DFT-PBEsol gives SbFeO2F2 in C2/c (at 2 GPa) a mean atomic volume of 12.7 Å³ per atom. Measurements on SbFeO2F2 (C2/c) at ambient pressure find a volume of 13.15 Å³/atom (293 K, diffraction).
SevenNet-0 (machine-learned potential) gives NbMo3 in C2/m (R-3m order) a mean atomic volume of 16.5 Å³ per atom.
DFT-PBEsol predicts that ZrSSe in Cm has a mean atomic volume of 23.9 Å³ per atom.
DFT-r2SCAN gives Na9Ga4 in Cmcm (-3% biaxial strain in the (001) plane) a mean atomic volume of 24.6 Å³ per atom.